compound, space group, case, experimental value, method, remark, result
Ba3SrAg4S6, Cm, -, -, HSE06 hybrid DFT, -, average distance from the S site to its first coordination shell 2.807 angstrom
LiCd2GaS4, I-42m, -, -, GGA-PBEsol, -, low-frequency dielectric constant 8.8
Ge13C, I-4m2, "+2% biaxial strain in the (001) plane, other dimensions held", -, r2SCAN meta-GGA, -, lowest zone-center optical phonon frequency (negative if imaginary) 51.39 1/cm
ZrOsSn, P-62m, -, -, HSE06 hybrid DFT, -, formation enthalpy -0.34 eV per atom
TiAs2O6F2, P-3m1, on the lattice of HfAs2O6F2, -, HSE06+BSE, -, electron–hole binding energy of the lowest direct excitonic state 1.267 eV; refractive index at 589 nm including excitonic effects 1.942
BaCaOTe, P63mc, -, -, GGA-PBEsol, -, atomic volume 29.8 Å^3/atom
Sr3SSe2, P-3m1, -, -, vdW-DF3-opt2, -, atomic volume 29.1 Å^3/atom
B4AlPSb4, R3m, -, -, PET-MAD-S 1.6 (machine-learned potential), without LO-TO splitting, ω_max(Γ) 721 1/cm
Au5Ag, P2/m, -, -, HSE03, -, DOS within ~0.4 eV of EF 0.250 states/eV per atom
Tl4O4Cl2IBr, Fmm2, -, -, rVV10, -, formation enthalpy -0.77 eV per atom
HfRhPt, P63/mmc, -, -, HSE12s, -, DOS within ~0.2 eV of EF 0.440 states/eV per atom
Ag7TaO6, R3, -, -, OFR2, -, atomic volume 15.5 Å^3/atom
Pb3GeSn2, P3m1, -, -, DFT-LDA, -, DOS within ~0.2 eV of EF 0.185 states/eV per atom
zinc-blende aluminum monophosphide, -, uniaxial [110] strain of +2%, -, GGA-PBEsol, -, atomic volume 20.7 Å^3/atom
HfZrTiS6, Cm, uniaxial [010] strain of -1.2%, -, r2SCAN+D3(BJ), without LO-TO splitting, ω_max(Γ) 357 1/cm
CaGa2Se4, P-42m, -, CaGa2Se4 (Fddd): volume = 25.00 Å³/atom (diffraction), PET-OMAD-S+D3(BJ) (machine-learned potential), -, atomic volume 27.1 Å^3/atom
FeP2 (iron diphosphide), I4/mcm, -, -, PBEsol+DMFT, -, maximum long-time d-shell magnetic moment in the paramagnetic phase 0.128 Bohr magnetons; largest instantaneous d-shell magnetic moment 1.663 Bohr magnetons; quasiparticle mass enhancement 1.192
Mg3Ti4Al, P4/mmm, in the Mg3Sc4Al lattice, -, r2SCAN meta-GGA, -, average nearest-neighbor distance ⟨dNN⟩ 2.994 angstrom; average distance from the Ti site to its first coordination shell 3.179 angstrom
MgZr2O5, Cmcm, -, -, SevenNet-0+D3(BJ) (machine-learned potential), -, compression modulus 141 GPa
B5N4As, I-4, -, -, GGA-PBEsol, -, C13 147.5 GPa; C33 587.5 GPa; C44 316.3 GPa; Voigt-Reuss-Hill Poisson ratio ν_VRH 0.144; calculated Vickers hardness (empirical relation) 41.08 GPa; longitudinal acoustic velocity (polycrystalline average) 12.38 km s⁻¹
BaZr2As2, I4/mmm, -, -, PET-MAD-S 1.6 (machine-learned potential), -, lowest zone-center optical phonon frequency (negative if imaginary) 62.16 1/cm
PtAl3, P2_1/m, -, -, OFR2, -, computed energy gap 0.00 eV
YMoC2, P6_3/mmc, -, -, GGA-PBEsol, -, lowest zone-center optical phonon frequency (negative if imaginary) 131.1 1/cm
LiAgAl2Te4, I-4, -, -, GGA-PBEsol, -, effective mass of electrons 0.17 m0
3R-niobium(IV) selenide, R3m, -, volume = 21.62 Å³/atom (diffraction), rVV10, -, atomic volume 22.8 Å^3/atom
CaMg2Bi2, P-3m1, -1.5% biaxial strain in the (0001) plane, -, HSE06 hybrid DFT, -, computed energy gap 1.24 eV
CeAu2Cd, Fm-3m, -, -, r2SCAN meta-GGA, -, DOS within ~0.2 eV of EF 0.926 states/eV per atom; electron spin polarization in an energy window around EF 20.80 %; largest atomic spin magnetic moment 0.977 Bohr magnetons
NaAgZnSiTe4, I-4, -, -, HSE06 hybrid DFT, -, computed Eg (direct) 2.124 eV
InGa3NP2As, Pmm2, -, -, HSE06 hybrid DFT, -, computed energy gap 0.56 eV
ZrAuZn4, P6/mmm, -, -, OFR2, -, formation enthalpy -0.29 eV per atom
Li3VO4, I-42m, -, "Li3VO4 (Pmn21): static permittivity = 6.65 (powder, microwave dielectric measurement)", GGA-PBEsol, -, low-frequency dielectric constant 6.8
NbPt, P4/mmm, -, -, MACE-MPA-0 (machine-learned potential), -, compression modulus 243 GPa